Computed values

According to BLYP, ordered LiSe0.75S0.25 (P3m1) has a volume of 20 Å³/atom. According to LDA, MoZn7 (Fm-3m) has a volume of 13 Å³/atom. At the r²SCAN level, SrMgSb (I4/mmm) (P = 4 GPa) shows a volume of 27 Å³/atom. According to GGA-PBEsol, β-PbO2 ((110) biaxial strain, ε = +0.5%) has a volume of 14 Å³/atom. Experimentally, unstrained PbO2 (P42/mnm) has a volume of 13.88 Å³/atom (diffraction).